{"formula": "Cu2InAlSe4", "sg": "I-4, no. 82", "case": "v_In⁰ defect, 32-atom supercell, referenced to the pure elements", "xc": "optB88-vdW", "remark": "doubtful: it includes the strain energy of another functional's geometry", "defect formation energy [eV]": 1.74}
{"formula": "ScAl2InO6", "sg": "R3, no. 146", "xc": "r2SCAN", "remark": "doubtful: it includes the strain energy of another functional's geometry", "formation enthalpy [eV atom⁻¹]": -3.03}
{"formula": "Sr2MnO4", "case": "(001)-oriented film, thickness ≈ 12 Å, Pb substituted for the outermost Sr", "xc": "LDA", "electronic DOS in a window of about ±0.2 eV centered on the Fermi energy [states/eV per atom]": 0.172, "near-EF spin polarization [%]": 84.15, "maximum atom-resolved spin moment [μ_B]": 2.587}
{"formula": "ThGeO4(001)", "sg": "I41/a, no. 88", "case": "film 8.6 angstroms in thickness", "xc": "HSE06", "ionization potential (IP) [eV]": 7.85}
{"formula": "In3Al2As5", "sg": "Imm2, no. 44", "xc": "PBEsol", "formation enthalpy [eV atom⁻¹]": -0.29}
{"formula": "Ti2CN", "sg": "P4/mmm, no. 123", "case": "v_C⁰ defect, 32-site supercell", "xc": "LDA", "electronic DOS in a window of about ±0.4 eV centered on the Fermi energy [states/eV per atom]": 0.332}
{"formula": "wurtzite InN(10-10)", "sg": "P63mc, no. 186", "case": "film 12.4 angstroms in thickness", "lab value": "bulk InN (P63mc): band gap = 0.7 eV (300 K, direct)", "xc": "PBEsol", "calculated bandgap energy [eV]": 0.34}
{"formula": "WSSe", "sg": "P3m1, no. 156", "case": "Sb_Se defect (site 2 of 4), 1 out of 12", "xc": "PBE+D3(BJ)", "a [angstrom]": 3.215, "c-axis lattice parameter [angstrom]": 25.12, "mean distance between the dopant and its 3 nearest neighbours [angstrom]": 2.785, "lattice volume change on a per-atom basis [%]": 0.748}
{"formula": "Zr3WCoRuSi3", "sg": "Pm", "xc": "PW91", "average volume per atom [A^3/atom]": 16.0}
{"formula": "GeCSi3", "sg": "Cm, no. 8", "xc": "PBE", "average volume per atom [A^3/atom]": 16.6}
{"formula": "InAlSb2", "sg": "P3m1, no. 156", "case": "Al_Sb⁰ defect (site 6 of 6), 36-atom supercell, referenced to the pure elements", "xc": "r2SCAN", "remark": "doubtful: it includes the strain energy of another functional's geometry", "defect formation energy [eV]": 2.39}
{"formula": "TiCuAl2(100)", "sg": "Pmn21, no. 31", "case": "film 8.2 angstroms in thickness", "xc": "PBE", "work function φ [eV]": 4.30}
{"formula": "Ca2VN3", "sg": "C2/c", "case": "(001) surface, 5.7 Å film", "xc": "r2SCAN", "specific surface energy [J m-2]": 1.21}
{"formula": "BiSbSe2Te", "sg": "Cm, no. 8", "xc": "PET-MAD-S 1.6+D3(BJ) (machine-learned potential)", "average volume per atom [A^3/atom]": 29.7}
{"formula": "HgZnSe2", "sg": "P3m1", "xc": "Stillinger-Weber (force field)", "remark": "without LO-TO splitting", "highest Γ-point phonon frequency [1/cm]": 317}
{"formula": "InGa6YN8", "sg": "P-42m, no. 111", "xc": "PBEsol", "calculated largest energy gap near the Fermi level [eV]": 1.142, "calculated energy gap between occupied and unoccupied states [eV]": 1.142}
{"formula": "WMoGe2Si2(010)", "sg": "Cmmm, no. 65", "case": "film 12.1 angstroms in thickness", "xc": "PBE", "work function φ [eV]": 4.29}
{"formula": "MoRu(11-20)", "sg": "P-6m2, no. 187", "case": "film 12.3 angstroms in thickness", "xc": "optB88-vdW", "work function φ [eV]": 4.47}
{"formula": "CdZnS2", "sg": "R3m, no. 160", "xc": "PBEsol", "formation enthalpy [eV atom⁻¹]": -0.71}
{"formula": "MgSnI4Br2", "case": "2D slab", "xc": "LDA", "ionization potential (IP) [eV]": 6.78}
{"formula": "YScInN3", "sg": "Pmmm", "xc": "PBEsol", "electron effective mass m* [m_e]": 0.26}
{"formula": "TiAl", "sg": "P-3m1", "xc": "r2SCAN", "electronic DOS in a window of about ±0.4 eV centered on the Fermi energy [states/eV per atom]": 0.729}
{"formula": "Mo2S3Se", "sg": "P3m1, no. 156", "case": "O_i⁰ defect, 24-site supercell", "lab value": "Mo2S3Se (alloy, P63/mmc): optical gap = 1.79 eV (1 layer, photoluminescence)", "xc": "HSE06@PBE", "calculated largest energy gap near the Fermi level [eV]": 0.939, "calculated energy gap between occupied and unoccupied states [eV]": 0.939}
{"formula": "AuIn2", "sg": "Fm-3m", "case": "Pd substituting for Au, 1 in 8", "xc": "PBE", "a [angstrom]": 6.664, "mean distance between the dopant and its 8 nearest neighbours [angstrom]": 2.819, "lattice volume change on a per-atom basis [%]": -0.882}